Calculated properties

PZT 50/50 (P4mm), (100)-plane biaxial strain: -3%
functional: HSEsol
theoretical band-gap energy: 3.2 eV

GeBi2Te4 (R3m), -1.5% biaxial strain in the (0001) plane
functional: r²SCAN+rVV10
theoretical band-gap energy: 0.5 eV
measured: unstrained GeBi2Te4 (trigonal, R-3m): band gap = 0.19 eV

AlGaBN3 (P3m1), in the InAlBN3 lattice
functional: GGA-PBE
theoretical band-gap energy: 2.1 eV

Sn2Si6CGe7 (P3m1)
functional: GFN1-xTB (tight binding)
theoretical band-gap energy: 0.0 eV

GaIn2Te2Se (Immm), under 2 GPa
functional: GGA-PBEsol
theoretical band-gap energy: 0.0 eV

NbH5 (I4/m)
functional: r²SCAN
theoretical band-gap energy: 0.0 eV

lanthanum oxyselenide (P-3m1)
functional: HSE03
theoretical band-gap energy: 3.2 eV

Ti3Ca2BaO9 (Cmmm), under 6 GPa
functional: GGA-PBEsol
theoretical band-gap energy: 1.8 eV

Zn3MgF8 (Immm)
functional: GGA-PBE
theoretical band-gap energy: 4.0 eV

Ge2SiN4 (P21/m), (001)-plane biaxial strain: +1.5%
functional: GGA-PBEsol
theoretical band-gap energy: 2.7 eV

Ge2Sc2Te5 (P-3m1), +1.5% [0001] uniaxial strain, lateral dimensions fixed
functional: B3LYP
theoretical band-gap energy: 1.6 eV

anatase hafnia
functional: GGA-PBE
theoretical band-gap energy: 4.5 eV
measured: HfO2 (monoclinic, P21/c): band gap = 5.8 eV

Al3AsSb2 (P3m1), (11-20)-plane biaxial strain: +1.5%
functional: GW (G₀W₀@PBE)
theoretical band-gap energy: 0.9 eV

PbCdS2 (R3m)
functional: GGA-PBEsol
theoretical band-gap energy: 1.3 eV

Mo3WSSe7, atomically thin sheet, both in-plane lattice constants changed by +2%
functional: HSE06@PBE
theoretical band-gap energy: 1.8 eV

TiSi4C5 (I-4m2)
functional: GFN1-xTB (tight binding)
theoretical band-gap energy: 0.7 eV

bct tin (I4/mmm)
functional: rev-vdW-DF2
theoretical band-gap energy: 0.0 eV
measured: Sn (α): band gap = 0.0 eV (0 K, direct)

ScGa6InN8 (P-42m), in the InGa6AlN8 lattice
functional: GGA-PBE
theoretical band-gap energy: 1.7 eV

InAuRb2Br6 (Fm-3m), in the Rb2AuInI6 lattice
functional: HSE
theoretical band-gap energy: 0.3 eV

silicon carbide (P3m1), (0001)-plane biaxial strain: -0.75%
functional: PBE0@PBE
theoretical band-gap energy: 3.3 eV
measured: unstrained SiC (6H, P63mc): band gap = 3.02 eV (298 K)

AlB2-type LuB2 (P6/mmm), -1% biaxial strain in the (0001) plane
functional: GGA-PBEsol
theoretical band-gap energy: 0.0 eV

Ruddlesden-Popper Sr2TiO4 (I4/mmm)
functional: SCAN
theoretical band-gap energy: 2.4 eV
measured: band gap = 3.46 eV (K2MgF4-type layered perovskite, powder, diffuse reflectance spectroscopy)

SnSi4C5 (I-4m2)
functional: r²SCAN
theoretical band-gap energy: 1.5 eV

HfTiS4 (P3m1)
functional: r²SCAN+D3(BJ)
theoretical band-gap energy: 0.6 eV

SnGe3O8 (Immm), +1.2% uniaxial strain along [010]
functional: PBE+D3
theoretical band-gap energy: 0.9 eV

rutile-type tungsten dioxide
functional: vdW-DF-cx
theoretical band-gap energy: 0.0 eV

SnNCl (P3m1), -3% uniaxial deformation along [1-100]
functional: LDA
theoretical band-gap energy: 0.7 eV

nickel titanium (P4/nmm), (001)-plane biaxial strain: +2%
functional: GGA-PBEsol
theoretical band-gap energy: 0.0 eV
measured: unstrained TiNi (austenite, Pm-3m): band gap = 0 eV (metallic, no gap)

WZrO5 (Pmm2), under 5 GPa
functional: GGA-PBE
theoretical band-gap energy: 1.0 eV

InSc2N3 (P-3m1)
functional: HSEsol
theoretical band-gap energy: 2.1 eV

fluorite-type cobalt disilicide (Fm-3m), under 6 GPa
functional: LDA
theoretical band-gap energy: 0.0 eV

BiSbSeTe2, sheet, -1.5% uniaxial strain along a shortest lattice vector
functional: HSE06@PBE
theoretical band-gap energy: 1.1 eV